Simulation summary

La2Rh3Au in R-3m was studied in r2SCAN meta-GGA (remark: metallic, and in good metals electrons carry most of the heat), where its electronic thermal conductivity by Wiedemann Franz at 300 K equals 15 W/(m K), its bulk over shear modulus equals 3.37, its longitudinal sound speed equals 4.13 km/s, its transverse sound speed equals 1.91 km/s, its mean sound speed equals 2.15 km/s, its Debye temperature equals 238 K and its minimum lattice thermal conductivity equals 0.61 W/(m K).
Within r2SCAN meta-GGA, NbNi4Al5 in P4/mmm (remark: metallic, and in good metals electrons carry most of the heat) is found to have an electronic thermal conductivity by Wiedemann Franz at 300 K of 61 W/(m K), a bulk over shear modulus of 1.90, a longitudinal sound speed of 6.94 km/s, a transverse sound speed of 3.86 km/s, a mean sound speed of 4.30 km/s, a Debye temperature of 548 K and a minimum lattice thermal conductivity of 1.5 W/(m K).
Within r2SCAN meta-GGA, BaCo2GeP in I4mm (remark: metallic, and in good metals electrons carry most of the heat) is found to have an electronic thermal conductivity by Wiedemann Franz at 300 K of 34 W/(m K), a bulk over shear modulus of 1.59, a longitudinal sound speed of 4.97 km/s, a transverse sound speed of 2.91 km/s, a mean sound speed of 3.23 km/s, a Debye temperature of 363 K and a minimum lattice thermal conductivity of 0.86 W/(m K).
Within r2SCAN meta-GGA, SrNiCuSi in R3m (remark: metallic, and in good metals electrons carry most of the heat) is found to have an electronic thermal conductivity by Wiedemann Franz at 300 K of 61 W/(m K), a bulk over shear modulus of 2.13, a longitudinal sound speed of 4.96 km/s, a transverse sound speed of 2.66 km/s, a mean sound speed of 2.97 km/s, a Debye temperature of 333 K and a minimum lattice thermal conductivity of 0.81 W/(m K).
BaPt2In2 in I4/mmm was studied in r2SCAN meta-GGA (remark: metallic, and in good metals electrons carry most of the heat), where its electronic thermal conductivity by Wiedemann Franz at 300 K equals 38 W/(m K), its bulk over shear modulus equals 4.06, its longitudinal sound speed equals 3.27 km/s, its transverse sound speed equals 1.41 km/s, its mean sound speed equals 1.59 km/s, its Debye temperature equals 164 K and its minimum lattice thermal conductivity equals 0.40 W/(m K).
Within r2SCAN meta-GGA, MgZr4Ag in P4/mmm (remark: metallic, and in good metals electrons carry most of the heat) is found to have an electronic thermal conductivity by Wiedemann Franz at 300 K of 14 W/(m K), a bulk over shear modulus of 2.55, a longitudinal sound speed of 4.25 km/s, a transverse sound speed of 2.16 km/s, a mean sound speed of 2.42 km/s, a Debye temperature of 256 K and a minimum lattice thermal conductivity of 0.60 W/(m K).
CaNi2Zn3 in P6/mmm was studied in r2SCAN meta-GGA (remark: metallic, and in good metals electrons carry most of the heat), where its electronic thermal conductivity by Wiedemann Franz at 300 K equals 43 W/(m K), its bulk over shear modulus equals 2.41, its longitudinal sound speed equals 4.89 km/s, its transverse sound speed equals 2.53 km/s, its mean sound speed equals 2.83 km/s, its Debye temperature equals 339 K and its minimum lattice thermal conductivity equals 0.89 W/(m K).
C15 ScFe2 was studied in r2SCAN meta-GGA (remark: metallic, and in good metals electrons carry most of the heat), where its electronic thermal conductivity by Wiedemann Franz at 300 K (PBEsol) equals 35 W/(m K), its bulk over shear modulus equals 1.73, its longitudinal sound speed equals 5.79 km/s, its transverse sound speed equals 3.31 km/s, its mean sound speed equals 3.68 km/s, its Debye temperature equals 448 K and its minimum lattice thermal conductivity equals 1.2 W/(m K).
Within r2SCAN meta-GGA, MoRuGe in P-6m2 (remark: metallic, and in good metals electrons carry most of the heat) is found to have an electronic thermal conductivity by Wiedemann Franz at 300 K of 51 W/(m K), a bulk over shear modulus of 2.55, a longitudinal sound speed of 6.09 km/s, a transverse sound speed of 3.09 km/s, a mean sound speed of 3.46 km/s, a Debye temperature of 423 K and a minimum lattice thermal conductivity of 1.1 W/(m K).
Within r2SCAN meta-GGA, TiWCu in P4/nmm (remark: metallic, and in good metals electrons carry most of the heat) is found to have an electronic thermal conductivity by Wiedemann Franz at 300 K of 52 W/(m K), a bulk over shear modulus of 2.15, a longitudinal sound speed of 5.29 km/s, a transverse sound speed of 2.84 km/s, a mean sound speed of 3.17 km/s, a Debye temperature of 386 K and a minimum lattice thermal conductivity of 1.0 W/(m K).
Experiment gives CaPtSi3 (I4mm) a Debye temperature of 370 K (polycrystal, calorimetric, T^3 term of low-temperature specific heat). Within r2SCAN meta-GGA, CaPtSi3 in I4mm (remark: metallic, and in good metals electrons carry most of the heat) is found to have an electronic thermal conductivity by Wiedemann Franz at 300 K of 31 W/(m K), a bulk over shear modulus of 2.30, a longitudinal sound speed of 5.42 km/s, a transverse sound speed of 2.84 km/s, a mean sound speed of 3.18 km/s, a Debye temperature of 364 K and a minimum lattice thermal conductivity of 0.91 W/(m K).
Pd6PtAg in Fm-3m was studied in r2SCAN meta-GGA (remark: metallic, and in good metals electrons carry most of the heat), where its electronic thermal conductivity by Wiedemann Franz at 300 K equals 65 W/(m K), its bulk over shear modulus equals 3.12, its longitudinal sound speed equals 4.48 km/s, its transverse sound speed equals 2.12 km/s, its mean sound speed equals 2.39 km/s, its Debye temperature equals 287 K and its minimum lattice thermal conductivity equals 0.79 W/(m K).
Within r2SCAN meta-GGA, PdPtAgAl in P4mm (remark: metallic, and in good metals electrons carry most of the heat) is found to have an electronic thermal conductivity by Wiedemann Franz at 300 K of 180 W/(m K), a bulk over shear modulus of 2.73, a longitudinal sound speed of 4.48 km/s, a transverse sound speed of 2.22 km/s, a mean sound speed of 2.49 km/s, a Debye temperature of 300 K and a minimum lattice thermal conductivity of 0.81 W/(m K).
Sc3NiIr2 in Cmmm was studied in r2SCAN meta-GGA (remark: metallic, and in good metals electrons carry most of the heat), where its electronic thermal conductivity by Wiedemann Franz at 300 K equals 110 W/(m K), its bulk over shear modulus equals 2.96, its longitudinal sound speed equals 4.80 km/s, its transverse sound speed equals 2.31 km/s, its mean sound speed equals 2.60 km/s, its Debye temperature equals 305 K and its minimum lattice thermal conductivity equals 0.81 W/(m K).
SrRh2Ge2 in I4/mmm was studied in r2SCAN meta-GGA (remark: metallic, and in good metals electrons carry most of the heat), where its electronic thermal conductivity by Wiedemann Franz at 300 K equals 48 W/(m K), its bulk over shear modulus equals 1.52, its longitudinal sound speed equals 4.71 km/s, its transverse sound speed equals 2.79 km/s, its mean sound speed equals 3.09 km/s, its Debye temperature equals 345 K and its minimum lattice thermal conductivity equals 0.80 W/(m K).
LaZr2Ir2 in I4/mmm was studied in r2SCAN meta-GGA (remark: metallic, and in good metals electrons carry most of the heat), where its electronic thermal conductivity by Wiedemann Franz at 300 K equals 20 W/(m K), its bulk over shear modulus equals 4.10, its longitudinal sound speed equals 4.12 km/s, its transverse sound speed equals 1.77 km/s, its mean sound speed equals 2.00 km/s, its Debye temperature equals 210 K and its minimum lattice thermal conductivity equals 0.53 W/(m K).